Calculations on Sn2Ge3Si3 (Cm) with LDA yield a volume per atom of 24.2 Å³ per atom.

With PBE, we obtain for Li2NbSbO6 (R-3) a volume per atom of 10.8 Å³ per atom.

Calculations on Fe3Pt2Co3 (P-4m2) ((001)-plane biaxial strain: +1%) with PBE yield a volume per atom of 12.7 Å³ per atom.

With PBE, we obtain for cubic Laves phase LuCo2 a volume per atom of 14.8 Å³ per atom. Experimentally, LuCo2 (Fd-3m) has a volume of 15.06 Å³/atom (diffraction).